Simulation summary

WC predicts that fluorite-type CoSi2 (space group Fm-3m) has a density of states N(E) averaged over approximately EF ± 0.2 eV of 0.344 states/eV per atom and an avg. Fermi velocity vF of 7.472 10⁵ m/s.
Experimentally, unstrained ZnS (sphalerite, F-43m) has a band gap of 3.7 eV (0 K). GGA-PBEsol gives zinc-blende ZnS (uniaxially strained by -2% along [111]) a computed Eg^dir of 2.031 eV.
PET-OMat-S (machine-learned potential) gives Fe₃Co₂Ni (space group No. 65) (uniaxially strained by -3% along [100]) an atomic volume of 11.4 A^3/atom.
GGA-PBEsol predicts that NbCu (space group No. 166) has an atomic volume of 14.9 A^3/atom.
GGA-PBE predicts that InGa₄AlAs₆ (space group No. 156) has a density of 4.878 g cm⁻³, a mean NN distance of 2.507 angstrom, a lattice parameter a of 4.103 angstrom, a c-axis lattice parameter of 20.32 angstrom and a mean As-site bond distance (CN = 4) of 2.523 angstrom.
MACE-MPA-0 (machine-learned potential) predicts that FePt₂Au (space group No. 123) (remark: not the ground state) has a frequency of the lowest Γ-point optical mode (negative values denote imaginary frequencies) of 91.55 cm⁻¹.
LDA gives MgGeO2 (space group C2/m) (remark: doubtful: it includes the strain energy of another functional's geometry) a formation enthalpy of -1.84 eV/atom.
When unstrained Cs2SnCl6 (Fm-3m) is measured, the optical gap is 4.66 eV (diffuse reflectance). r²SCAN predicts that vacancy-ordered double perovskite Cs₂SnCl₆ (space group No. 225) (biaxially strained by +0.75% in the (001) plane) has a computed bandgap energy of 3.20 eV.
GFN1-xTB (tight binding) predicts that zinc-blende Si₀.₅Ge₀.₅ has a G_VRH of 39.21 GPa, a VRH-averaged elastic modulus E of 100.5 GPa, a C11 of 114.5 GPa, a C12 of 57.29 GPa and a C44 of 48.43 GPa.
WC gives Ta₂AuPd (space group No. 47) a formation enthalpy of -0.19 eV/atom.
GGA-PBE predicts that CsReS₄ (space group No. 141) has a frequency of the lowest Γ-point optical mode (negative values denote imaginary frequencies) of -25.84 cm⁻¹.
In experiments on Si3N4 (Fd-3m) at ambient pressure, the band gap is 5.05 eV. HSE06@PBE gives γ-Si₃N₄ (at 1.5 GPa) a computed Eg^dir of 4.708 eV.
HSE06@PBE predicts that LaPb₂NbO₆ (space group No. 38) has a computed bandgap energy of 3.95 eV.
SevenNet-0 (machine-learned potential) gives ordered Sn₀.₂₅Si₀.₇₅ (space group No. 115) (biaxially strained by +2% in the (110) plane) a frequency of the lowest Γ-point optical mode (negative values denote imaginary frequencies) of 124.0 cm⁻¹.
SevenNet-l3i5 (machine-learned potential) gives Y₂Sc₃N₅ (space group No. 166) an incompressibility of 175 GPa.
GGA-PBEsol predicts that CoNi₃Si₈ (space group No. 65) has a density of states N(E) averaged over approximately EF ± 0.4 eV of 0.191 states/eV per atom.
r2SCAN+rVV10 predicts that costibite CoSbS (space group No. 31) (at 2.5 GPa) has a density of states N(E) averaged over approximately EF ± 0.2 eV of 0.085 states/eV per atom.
MACE-MPA-0 (machine-learned potential) gives NaSn₃ (space group No. 221) an incompressibility of 42 GPa.
LDA gives Sc₂ZrHfO₇ (space group No. 36) a hole effective mass mh* harmonically averaged over directions of 1.481 m0.
GGA-PBE predicts that Fe₃Pb (space group No. 225) (remark: without LO-TO splitting) has an ω_max(Γ) of 213 cm⁻¹.
In the lab, ZrGeO4 (I41/a) shows a bulk modulus of 238 GPa (high-pressure angle-dispersive powder X-ray diffraction). MACE-MPA-0 (machine-learned potential) predicts that ZrGeO₄ (space group No. 65) has an incompressibility of 196 GPa.
LDA predicts that a sheet of HfVS3Se has a net magnetic moment μ of 0.06 μ_B/atom.
GGA-PBEsol predicts that a sheet of GaSe (on the lattice of GaTe) has a hole effective mass mh* harmonically averaged over directions of 0.992 m0.
rigid-ion Morse (force field) predicts that BaSrZrSnO6 (space group P4/nmm) has an atomic volume of 14.2 A^3/atom.